Simulation summary

1. Cs2VPbBr6 (No. 225): LAK total magnetic moment per atom 0.30 μB/atom
2. rhombohedral Al4C3: DFT-PBEsol ΔHf -0.10 eV per atom [measured: formation enthalpy -207.28 kJ/mol, or -0.30689 eV/atom (298 K)]
3. NbN (No. 109): DFT-PBEsol elastic stiffness c33 654.4 GPa, elastic stiffness c44 227.8 GPa, Hill-averaged Poisson ratio 0.204, polycrystalline P-wave velocity 8.981 km s⁻¹, polycrystalline shear wave velocity 5.475 km s⁻¹, Debye temperature ΘD from the average sound velocity 818.3 K [measured: NbN (hexagonal epsilon-NbN, P63/mmc): Poisson's ratio 0.272 (ceramic, 300 K, ultrasonic interferometry), longitudinal speed of sound 8.77 km/s (ceramic, 300 K, ultrasonic interferometry), transverse speed of sound 4.91 km/s (ceramic, 300 K, ultrasonic interferometry), Debye temperature 738 K (ceramic, 300 K, from elastic constants, ultrasonic interferometry)]
4. Rb4NCl (No. 12), (001) plane strained biaxially by -3.6%, remaining dimensions unchanged: DFT (LDA) strain energy Es 4.586 meV/atom, mean biaxial stress (tension positive) -0.559 GPa
5. HgMnS2 (No. 160): SevenNet-0 (machine-learned potential) (remark: not the ground state) ΔHf -0.33 eV per atom
6. YSc2InN4 (No. 160), (0001) biaxial strain, ε = -3.6%: MACE-MPA-0+D3(BJ) (machine-learned potential) V/N 11.7 Å³/atom
7. TaW2SiGe5 (No. 8): DFT-PBE V/N 15.6 Å³/atom
8. Y2CrB6C4 (No. 55): DFT-PBE largest atomic spin magnetic moment 0.000 μB
9. CrNiSe2 (No. 164), external pressure of 7.5 GPa: DFT-PBE V/N 15.4 Å³/atom
10. ordered Pd2Ge0.75Si0.25 (No. 187): MACE-MPA-0 (machine-learned potential) ΔHf -0.45 eV per atom
11. CuNbO3 (No. 167), external pressure of 6 GPa: PET-OMAD-S (machine-learned potential) V/N 10.6 Å³/atom [measured: CuNbO3 (C2/m) at ambient pressure: volume 13.54 Å³/atom (diffraction)]
12. Sn3Si4Ge7 (No. 160), (0001) biaxial strain, ε = +1%: GFN1-xTB (tight binding) V/N 25.4 Å³/atom
13. In2Te2S, sheet: DFT-PBE WF 5.22 eV
14. ordered Ga0.2Al0.8P (No. 160), (0001) biaxial strain, ε = +2%: DFT-PBEsol a 3.942 Å, unit-cell parameter c 46.82 Å, mass per unit volume 2.629 g/cc, average nearest-neighbor distance ⟨dNN⟩ 2.369 Å, shortest Al nearest-neighbour distance 2.367 Å, maximum first-shell Al–neighbour separation r_max 2.398 Å
15. TaSSe (No. 164), P-3m1 ordering, 25% unlike pairs: RPBE (remark: doubtful: it includes the strain energy of another functional's geometry) energy difference ΔE with respect to the P63mc ordered configuration -1.498 meV/atom
16. ZrVMoSi6 (P2), +1.6% biaxial strain in the (001) plane: PET-MAD-S 1.6 (machine-learned potential) V/N 14.3 Å³/atom
17. tetragonal PbTiO3 (P4mm), at 8 GPa: PBE0 computed minimum direct band gap 3.727 eV
18. CuV4O11 (No. 8): PBE+U ΔHf -2.09 eV per atom
19. BAlAsSb (No. 160): DFT-PBEsol computed minimum direct band gap 1.144 eV
20. BiTaO4 (No. 60): optB88-vdW computed energy gap 2.97 eV [measured: BiTaO4 (phase not stated): band gap 2.7 eV]
21. Ni2AuAg (No. 12), NSP calculation: DFT-PBEsol mean density of states in a window of roughly ±0.4 eV centred on EF 1.123 states/eV per atom, ΔE relative to the ferromagnetic (FM) start 5.14 meV per Ni atom
22. ordered Ga0.5Al0.5Sb (No. 156): DFT (r2SCAN) V/N 29.1 Å³/atom
23. purple plague (AuAl2), at the lattice parameters of AuGa2: CHGNet 0.3.0 (machine-learned potential) polycrystalline P-wave velocity 3.311 km s⁻¹, polycrystalline shear wave velocity 0.846 km s⁻¹, Debye temperature ΘD from the average sound velocity 106.0 K [measured: unstrained AuAl2 (Fm-3m): Debye temperature 192 K (from 197Au recoil-free fraction, Mössbauer recoil-free fraction)]
24. Ca4P2O (No. 139): DFT-PBEsol V/N 21.2 Å³/atom
25. CsCuBr3 (P63/mmc): MS2 V/N 31.0 Å³/atom [measured: CsCuBr3 (C2221): volume 30.98 Å³/atom (diffraction)]
26. sidorenkite (Na3MnCPO7), +0.8% strain applied along the [010] axis: DFT-PBEsol a 5.139 Å, length of lattice vector b 6.791 Å, unit-cell parameter c 8.961 Å, mass per unit volume 2.962 g/cc, average nearest-neighbor distance ⟨dNN⟩ 1.695 Å, shortest Mn nearest-neighbour distance 2.068 Å [measured: Na3MnCPO7 (P21/m): a = 8.99, b = 6.74, c = 5.16 Å (synchrotron powder XRD, on the paper's own axes); unstrained Na3MnCPO7 (sidorenkite, P21/m): density 2.98 g/cm³ (X-ray cell)]
27. BaCO3 (No. 155): DFT-PBEsol ΔHf -2.28 eV per atom [measured: BaCO3 (witherite, Pnma): formation enthalpy -1216.3 kJ/mol (298 K)]
28. calcite LuBO3 (No. 167): DFT-PBEsol electron effective mass 0.47 m_e
29. Ba2TiSnO6 (No. 123), (001) biaxial strain, ε = -0.5%: DFT (LDA) hole effective mass (harmonic mean over directions) 1.281 m_e
30. B2 PtTi (No. 221): DFT-PBE ΔHf -0.78 eV per atom
31. CuO, sheet: revPBE mean density of states in a window of roughly ±0.2 eV centred on EF 0.582 states/eV per atom
32. ZrTa2NbN4 (P2/m): PW91 mean density of states in a window of roughly ±0.2 eV centred on EF 0.391 states/eV per atom